crystal	space group	system	theory	remark	result	measured
hexagonal tantalum disilicide	-	under 10 GPa	rVV10	-	volume 14.1 Å³ per atom	TaSi2 (P6422) at ambient pressure: volume 14.47 Å³/atom (diffraction)
Sb₃AsO₂S₄	Cm, monoclinic	-	MACE-MPA-0+D3(BJ) (machine-learned potential)	-	formation energy -0.66 eV per atom	-
VZr₃Hf₂N₆	P6̄2m, hexagonal	-	SevenNet-l3i5 (machine-learned potential)	-	formation energy -1.52 eV per atom	-
InGa4P5	Imm2	-	r2SCAN	-	formation energy -0.48 eV per atom	-
alpha-germanium telluride	-	under 1.5 GPa	HSE06	-	theoretical band gap 0.65 eV	GeTe (R3m) at ambient pressure: optical gap 0.8 eV (crystalline, approximate absorption edge, probably Burstein-shifted above the true gap)
AuCuLu₂	Fm3̄m, cubic	-	HSE06	-	lowest optical phonon at the zone centre (negative if imaginary) 60.88 cm⁻¹	-
Ga₂Au	Ibam, orthorhombic	-	PBEsol	-	mean distance to the nearest neighbour 2.593 Å; lattice constant a 6.219 Å; lattice constant b 6.247 Å; lattice constant c 5.427 Å; mean distance from the Ga site to its 5 nearest neighbours 2.709 Å	-
ordered In₀.₅Ga₀.₅P₀.₅Sb₀.₅	Pmm2, orthorhombic	-	SCAN0	-	theoretical band gap 1.39 eV	-
alpha-zinc pyrovanadate	C2/c, monoclinic	-	r2SCAN0	-	theoretical band gap 5.07 eV	-
Cu2MgCl4	P-42m	-	LDA	-	theoretical band gap 1.71 eV	-
Al₂BP₃	P3m1, trigonal	uniaxial strain ε = +1% along [0001]	PBEsol	without LO-TO splitting	highest zone-center phonon frequency 694 cm⁻¹	-
boron nitride	F4̄3m, cubic	uniaxial [001] strain of +2%, laterally clamped	HSE06	-	theoretical band gap 5.73 eV	unstrained BN (zincblende, F-43m): band gap 6.4 eV (300 K)